Computed values

crystal & symmetry & case & observed & theory & remark & result \\
\hline
rhombohedral Mg2TaMoO6 & R3, No. 146 & v_Mg⁰ center (site 1 of 2), pure-element reservoirs, 40-atom supercell & - & PW91 & not the ground state; doubtful: it includes the strain energy of another functional's geometry & formation energy 2.58 eV \\
(010) orthorhombic Sc4InN5 surface & Immm, No. 71 & thickness t = 4.6 Å & - & GGA-PBE & - & γ_surf 1.00 J/m^2 \\
orthorhombic InAl2N3 & Cmc21, No. 36 & - & - & GGA-PBE & - & atomic volume 12.2 A^3/atom \\
C54 titanium disilicide & Fddd, No. 70 & - & - & GGA-PBE & - & mean density of states in a window of roughly ±0.2 eV centred on E_F 0.358 states/eV per atom \\
orthorhombic tungsten diphosphide (WP2) & Cmc21, No. 36 & (010) surface plane, thickness t = 16.7 Å & - & GGA-PBE & doubtful: it includes the strain energy of another functional's geometry & γ_surf 1.41 J/m^2 \\
Cr2VAs2I2 & C2/m & (001) surface, 18.4 Å film & - & GGA-PBEsol & - & avg. NN distance r_NN 2.548 Å; extent of the slab's atomic coordinates along the surface normal 15.95 Å; shortest interatomic distance 2.441 Å \\
HfSn4S7Se3 & P1 & Te substituting for Se (site 1 of 3), 1 in 6 & - & r²SCAN+rVV10 & doubtful: it includes the strain energy of another functional's geometry & energy of substitution 0.66 eV \\
(010) monoclinic In3GaAs2Sb2 surface & Cm, No. 8 & thickness t = 6.6 Å & - & optB88-vdW & doubtful: it includes the strain energy of another functional's geometry & γ_surf 0.56 J/m^2 \\
(11-20) rhombohedral In3Al2P5 surface & R3m, No. 160 & thickness t = 6.1 Å & - & GGA-PBE & - & electron affinity (EA) 4.70 eV \\
(10-10) 2H-LiNbS2 surface & - & thickness t = 11.5 Å & - & GGA-PBEsol & - & WF 4.63 eV \\
hexagonal boron nitride (BN) & P-6m2, No. 187 & 2D form, 3L & - & DFT-LDA & - & energy of cleavage 0.16 J/m^2 \\
rhombohedral InAlO3 & R32, No. 155 & - & - & vdW-DF-cx & - & electron effective mass 0.24 m_e \\
(100) orthorhombic CuBiSCl2 surface & Cmcm, No. 63 & thickness t = 8.0 Å & - & HSEsol & - & ionization energy 6.36 eV \\
KLiZnS2 & I-4m2 & (100) surface, 7.8 Å film & - & PBEsol+D3(BJ) & - & electron affinity (EA) 2.80 eV \\
(11-20) trigonal GaInSb2 surface & P3m1, No. 156 & thickness t = 4.4 Å & - & GGA-PBE & - & ionization energy 5.06 eV \\
LiAgCl2 & P4/mmm & (110) surface, 5.3 Å film & - & HSE06@PBE & - & ionization energy 6.50 eV \\
6R-tantalum disulfide & - & 2D form, 2L & - & rev-vdW-DF2 & - & mean density of states in a window of roughly ±0.2 eV centred on E_F 0.613 states/eV per atom \\
rhombohedral ScZnAlO4 & R3m, No. 160 & In_Zn center, ε_biaxial = -3%, strain plane (0001) in the ordered-cell basis, doping level 1/4 & - & r²SCAN & doubtful & total magnetic moment per cell 0.124 μ_B; maximum site-projected spin moment 0.012 μ_B \\
rhombohedral Ga4P2AsSb & R3m, No. 160 & Te_As center, sublattice concentration 1/4 & - & r²SCAN & doubtful & energy of substitution 1.07 eV \\
tetragonal SrCu2Sb2 & P4/nmm, No. 129 & v_Sb⁰ center (5-fold site), 30 atoms per supercell & - & GGA-PBE & doubtful & mean density of states in a window of roughly ±0.4 eV centred on E_F 0.271 states/eV per atom \\
cubic Al4Sb3As & P-43m, No. 215 & As_i⁰ center, 32 atoms per supercell & - & BLYP & doubtful: the moment doesn't fit the electron count, so bands are partly filled on this k-mesh & total magnetic moment per cell 0.881 μ_B; maximum site-projected spin moment 0.192 μ_B \\
trigonal WMoN2 & P3m1, No. 156 & - & - & GGA-PBE & doubtful: it includes the strain energy of another functional's geometry & enthalpy of formation -0.27 eV atom⁻¹ \\
(001) ullmannite-type PdSbTe surface & - & thickness t = 10.0 Å & - & DFT-LDA & - & mean density of states in a window of roughly ±0.2 eV centred on E_F 0.428 states/eV per atom \\
purple plague (AuAl2) & Fm-3m & - & volume = 18.00 Å³/atom (diffraction) & SevenNet-l3i5 (machine-learned potential) & - & atomic volume 18.6 A^3/atom \\
(110) cubic TlBi surface & F-43m, No. 216 & thickness t = 9.7 Å & - & r²SCAN & - & WF 4.26 eV \\
monoclinic PtNi3Si4 & Pm, No. 6 & Pt_Ni⁰ center (site 3 of 3), 32 atoms per supercell & - & GGA-PBE & - & mean density of states in a window of roughly ±0.4 eV centred on E_F 0.273 states/eV per atom \\
rhombohedral MnFeP2Te6 & R3, No. 146 & 2D form, thickness 1 layer & - & rVV10 & - & density of states at the Fermi level 0.638 states/eV per atom; spin polarization near the Fermi level -31.73 %; maximum site-projected spin moment 2.944 μ_B \\
tetragonal Zn2SeO & P-4m2, No. 115 & - & - & AM05 & - & computed band gap 0.00 eV \\
trigonal Al5GaP6 & P31m, No. 157 & - & - & GGA-PBEsol & - & atomic volume 20.5 A^3/atom \\
(110) monoclinic Na2CoFeF6 surface & C2/m, No. 12 & thickness t = 8.9 Å & - & GGA-PBE & - & avg. NN distance r_NN 2.041 Å; extent of the slab's atomic coordinates along the surface normal 7.979 Å; shortest interatomic distance 1.891 Å \\
trigonal AsSbCl3I3 & P3, No. 143 & 2D form, thickness 1 layer & - & HSE & - & computed band gap 3.79 eV \\
rhombohedral NiZnSe2 & R-3m, No. 166 & - & - & MACE-MPA-0 (machine-learned potential) & - & minimum optical phonon frequency ω_min at the Γ point (imaginary modes negative) 64.33 cm⁻¹ \\